Simulation summary

[revTPSS] RuMo₃Nb₄ [No. 47], +2% biaxial strain in the (001) plane: N(E) within ~0.2 eV of EF = 0.614 states/eV per atom
[rVV10] C₉H₄IN₃S₂ [No. 14] (remark: doubtful: it relaxed to a cell whose proportions differ from the given one's by over 8%): orientationally averaged effective hole mass (harmonic average) = 5.832 m₀, Voigt–Reuss–Hill shear modulus = 3.84 GPa, modulus of elasticity (Hill average) = 10.54 GPa, Poisson's ratio (Voigt–Reuss–Hill average) = 0.371
[HSE06] chalcopyrite copper gallium disulfide: conduction-band effective mass = 0.20 m₀ [experiment: electron mass = 0.13 m_e (phase-shift-difference)]
[PET-OMAD-S (machine-learned potential)] Ga₃B₂As₅ [No. 44]: atomic volume = 18.6 Å^3/atom
[HSE06] La2Fe2CoPtB4 [C222], -0.75% uniaxial strain along [001]: atomic volume = 13.9 Å^3/atom
[PBEsol+SOC] VMnCo6 [P-6m2]: N(E) within ~0.2 eV of EF = 1.287 states/eV per atom
[r2SCAN] NiPt₂Si [No. 69] (remark: doubtful: the average over energy may be far from the value at the Fermi level itself, and can even change the other way): N(E) within ~0.2 eV of EF = 0.353 states/eV per atom
[HSE06+D3] C4H12CuN2O4 [P21/c], at 1 GPa: longest Cu bond length in the first coordination shell = 2.018 Å, ΔV/V = -4.529 %
[HSE06] wurtzite magnesium sulphide [No. 186], started as wurtzite: atomic volume = 22.6 Å^3/atom [experiment: MgS (Fm-3m): volume = 17.61 Å³/atom (diffraction)]
[PBEsol] LiRu₅Hf₄ [No. 123]: atomic volume = 15.7 Å^3/atom
[LDA+U] ordered NaZnGe₀.₅Sn₀.₅ [No. 187], on the lattice of Sr2Zn2GeSn: N(E) within ~0.2 eV of EF = 0.534 states/eV per atom
[HSE12] PbSn₃Rh₂ [No. 42]: N(E) within ~0.2 eV of EF = 0.290 states/eV per atom
[PBEsol] Be₃HgS₃Te [No. 160] (remark: without LO-TO splitting): highest Γ-point phonon frequency = 622 cm⁻¹
[DD-r²SCANH] carbon dioxide-III: calculated minimum direct band gap = 12.48 eV
[r2SCAN] indium bismuthide (InBi) [No. 10], P2/m order with 50% unlike pairs: N(E) within ~0.4 eV of EF = 0.447 states/eV per atom
[HSE06+D3(BJ)] C3H6Cl6Si3 [P-1], at 1 GPa (remark: doubtful: the cell isn't fully relaxed): lowest ω_opt(Γ) (< 0 if imaginary) = 47.84 cm⁻¹
[PBEsol] Y₂S₂Se [No. 71]: calculated E_gap = 1.71 eV
[BLYP] Cu₇Ni₂ [No. 162] (remark: doubtful: it includes the strain energy of another functional's geometry): formation energy = 0.06 eV per atom
[HSE06] CrCuTe₂ [No. 166], at 6 GPa (remark: doubtful: it relaxed to a cell whose proportions differ from the given one's by over 8%): N(E) within ~0.2 eV of EF = 0.053 states/eV per atom, spin polarization ratio near the Fermi energy = 95.73 %, highest spin moment of any atom = 3.223 Bohr magnetons
[HSE06] Pd2NiIn [P4/mmm], on the lattice of Pd2AuIn: net magnetic moment μ = 0.31 μB/atom
[vdW-DF-cx] Ag₃Nb [No. 129], -1.5% uniaxial strain along [001]: calculated E_gap = 0.00 eV
[HSE06] SnCdNa₂Se₄ [No. 82], on the lattice of Na2MnSnSe4: calculated E_gap = 2.27 eV
[PBEsol] P2-sodium cobalt oxide: formation energy = -1.39 eV per atom
[PBEsol] LaMn2 [Fd-3m] (remark: not the ground state): bulk elastic modulus = 108 GPa
[MS2] ordered Mg₀.₅Zn₀.₅S [No. 26], -3.6% uniaxial strain along [010]: orientationally averaged effective hole mass (harmonic average) = 0.673 m₀
[MACE-MPA-0 (machine-learned potential)] Al₆GaNSb₆ [No. 8]: lowest ω_opt(Γ) (< 0 if imaginary) = -281.1 cm⁻¹
[PBEsol+SOC] Fe₄UB [No. 191] (remark: doubtful): N(E) within ~0.4 eV of EF = 1.413 states/eV per atom, highest spin moment of any atom = 1.322 Bohr magnetons, largest magnitude of the atomic orbital moment μL = 0.786 Bohr magnetons
[HSE06] Ti₃Si₅C₈ [No. 156]: formation energy = -0.20 eV per atom
[PET-MAD-S 1.6+D3(BJ) (machine-learned potential)] SnAg₂Cl₆ [No. 148]: formation energy = -0.98 eV per atom
[evGW0@r²SCAN] CuSr₂O₂I [No. 166]: calculated E_gap = 4.09 eV
[HSE06] WC-type molybdenum monocarbide, -1% uniaxial strain along [1-100]: N(E) within ~0.2 eV of EF = 0.154 states/eV per atom, average electron speed at the Fermi level = 6.292 10⁵ m/s
[LDA] PtSrH₄ [No. 71]: formation energy = -0.74 eV per atom